Calculated properties

## rhombohedral Mg$_{2}$TaMoO$_{6}$ (space group R3), neutral molybdenum vacancy, 40 atoms per supercell
DFT (PBEsol) results
remark: not the ground state
mean outward NN displacement Δr around the defect: 0.173 Å
max. displacement of host atoms: 0.283 Å

## GaVC2 (space group R3m), W substitutional on vanadium, substituted fraction x = 1/7
DFT (PBE) results
a-axis lattice constant: 3.322 Å
lattice constant c: 15.77 Å
mean dopant–neighbour distance over the 4 closest atoms: 1.983 Å
per-atom volume change ΔV/V$_{0}$: 0.989 %

## rhombohedral ordered LiTa$_{0.5}$Nb$_{0.5}$O$_{3}$ (space group R3), neutral lithium-on-niobium antisite defect, 40-site supercell, all Δμ = 0 relative to the elemental phases
DFT-LDA results
remark: doubtful: it includes the strain energy of another functional's geometry
ΔE$_{f}$: 12.84 eV

## Bh CoPt
MACE-MPA-0 (machine-learned potential) results
elastic stiffness c44: 77.92 GPa
Poisson's ratio (Hill): 0.321
v$_{L}$ (polycrystal): 4.813 km s⁻¹
transverse elastic wave velocity in the polycrystal: 2.470 km s⁻¹
θ$_{D}$ from the mean sound velocity: 344.1 K

## trigonal Cs$_{2}$CoNiCl$_{6}$ (space group P$\bar{3}$m1)
optB88-vdW results
computed band-gap energy: 0.54 eV

## trigonal CsSbP$_{2}$O$_{8}$ (space group P$\bar{3}$), nitrogen substituting for oxygen (4-fold site), 12.5% N doping
DFT (PBEsol) results
net spin magnetic moment per cell: 1 μ_B
largest single-site spin moment (m$_{max}$): 0.562 μ_B

## hexagonal SiPb (space group P6$_{3}$mc), antimony substituting for lead, substituted fraction x = 1/18
SevenNet-l3i5 (machine-learned potential) results
substitution energy E$_{sub}$: -0.68 eV

## BaCuB2O5 (space group C2), neutral O interstitial, 27-atom cell, from the pure elements
SevenNet-l3i5+D3(BJ) (machine-learned potential) results
ΔE$_{f}$: 0.53 eV

## monoclinic Ge$_{2}$Sc$_{2}$SeTe$_{4}$ (space group Cm)
DFT (PBEsol) results
average distance between Sc and its 6 nearest neighbours: 2.873 Å

## rhombohedral ordered ZnS$_{0.5}$Se$_{0.5}$ (space group R3m), (11$\bar{2}$0) face, 5.8 Å thin film
DFT (PBEsol) results
γ$_{surf}$: 0.48 J/m^2

## rhombohedral GeCrTe$_{3}$ (space group R$\bar{3}$), sheet, 2-layer slab
PBE+D3(BJ) results
largest single-site spin moment (m$_{max}$): 2.816 μ_B

## orthorhombic ordered K$_{1.5}$Rb$_{0.5}$NiO$_{2}$ (space group Amm2)
DFT (PBE) results
calculated density: 2.966 g/cm^3
average nearest-neighbour interatomic distance: 2.134 Å
a-axis lattice constant: 5.773 Å
b-axis lattice constant: 5.779 Å
lattice constant c: 12.89 Å
average distance between Rb and its 5 nearest neighbours: 2.884 Å

## CaF2-type CoSi$_{2}$
TPSS results
density of states within about 0.4 eV of the Fermi energy: 0.359 states/eV per atom

## rhombohedral GeSb$_{2}$Se$_{2}$Te$_{2}$ (space group R$\bar{3}$m), bismuth substituting for selenium, substituted fraction x = 1/8
DFT (PBEsol) results
a-axis lattice constant: 4.099 Å
lattice constant c: 38.51 Å
mean dopant–neighbour distance over the 6 closest atoms: 3.027 Å
per-atom volume change ΔV/V$_{0}$: 1.429 %

## gamma-NaFeO$_{2}$, manganese substituting for iron, substituted fraction x = 1/8
r2SCAN meta-GGA results
a-axis lattice constant: 5.513 Å
lattice constant c: 7.180 Å
mean dopant–neighbour distance over the 4 closest atoms: 1.849 Å
per-atom volume change ΔV/V$_{0}$: -0.582 %

## Fe4Co (space group I4/m)
HSE06 hybrid DFT results
largest single-site spin moment (m$_{max}$): 3.085 μ_B

## TiVO4 (space group I-4m2), (100) surface, 5.7 Å film
DFT (PBE) results
magnetic moment per atom: 0.15 μ_B/atom

## tetragonal Fe$_{5}$Co$_{4}$Pt (space group P4/mmm)
PET-OMat-S (machine-learned potential) results
enthalpy of formation: -0.07 eV per atom

## orthorhombic NiCu$_{3}$ (space group Pmmm), (110) face, 8.3 Å thin film
DFT (PBEsol) results
remark: doubtful: it includes the strain energy of another functional's geometry
γ$_{surf}$: 1.82 J/m^2

## cubic MnPtSb (space group F$\bar{4}$3m)
DFT (PBE) results
computed band-gap energy: 0.00 eV

## Cu4I3Br (space group P-43m)
DFT (PBEsol) results
remark: doubtful: differences from other cells or methods may come from unequal k-meshes, smearings or other settings
total (electronic + ionic) dielectric constant: 8.4

## HfN (space group P63/mmc), neutral N vacancy, 36-atom cell, Hf-rich
DFT (PBEsol) results
ΔE$_{f}$: -0.11 eV

## tetragonal Li$_{2}$GaPTe (space group P4/mmm), (110) face, 5.1 Å thin film
PET-OMAD-S (machine-learned potential) results
γ$_{surf}$: 0.35 J/m^2

## monoclinic ordered Ga$_{0.4}$Al$_{0.6}$P$_{0.4}$As$_{0.6}$ (space group Cm)
DFT (PBEsol) results
computed smallest direct gap: 1.673 eV

## orthorhombic ordered Ge$_{0.5}$Si$_{0.5}$O$_{2}$ (space group C222$_{1}$), (110) face, 15.0 Å thin film
DFT (PBEsol) results
γ$_{surf}$: 0.96 J/m^2

## orthorhombic NaNO$_{2}$ (space group Imm2), sulfur substituting for nitrogen, substituted fraction x = 1/8
DFT (PBE) results
computed widest band gap in the vicinity of the Fermi level: 1.328 eV
computed energy gap between occupied and unoccupied states: 0.713 eV
measured: undoped NaNO2 (Imm2): optical gap 3.14 eV (293 K)

## rhombohedral ordered Sn$_{0.5}$Ge$_{0.5}$ (space group R$\bar{3}$m), (0001) face, 7.2 Å layer with hydrogen surface passivation
DFT-LDA results
remark: doubtful: the gap is so narrow that the bands may be crossed or inverted
computed band-gap energy: 0.05 eV

## 3R-MoSe$_{2}$ (space group R3m), phosphorus substituting for selenium (site 1 of 2), (0001)-oriented, in-plane biaxial strain of -0.75%, 1 of 24 sites doped
DFT (PBE) results
computed widest band gap in the vicinity of the Fermi level: 0.592 eV
computed energy gap between occupied and unoccupied states: 0.000 eV
measured: MoSe2 (3-layer polytype, R3m): optical gap 1.4 eV (nanostructure, 2 layers, 4 K, photoluminescence)

## GaTe, neutral Te-on-Ga antisite (site 2 of 3) in a sheet, 36-atom cell, Te-rich
DFT (PBEsol) results
ΔE$_{f}$: 1.43 eV

## monoclinic AuSe (space group C2/m)
DFT-LDA results
a-axis lattice constant: 7.400 Å
b-axis lattice constant: 3.729 Å
lattice constant c: 6.535 Å
calculated density: 10.88 g/cm^3
average nearest-neighbour interatomic distance: 2.475 Å
β (conventional cell): 110.9 deg
measured: a = 8.355, b = 3.663, c = 6.262 Å (X-ray diffraction, on the paper's own axes)

## LaMnAs (space group P4/nmm), (100) surface, 8.0 Å film
DFT (PBEsol) results
density of states within about 0.2 eV of the Fermi energy: 0.900 states/eV per atom
spin polarisation near the Fermi level: -15.69 %
largest single-site spin moment (m$_{max}$): 1.797 μ_B

## tetragonal Mg$_{2}$ZnO$_{3}$ (space group I4/mmm)
DFT (PBE) results
remark: doubtful: it includes the strain energy of another functional's geometry
enthalpy of formation: -2.25 eV per atom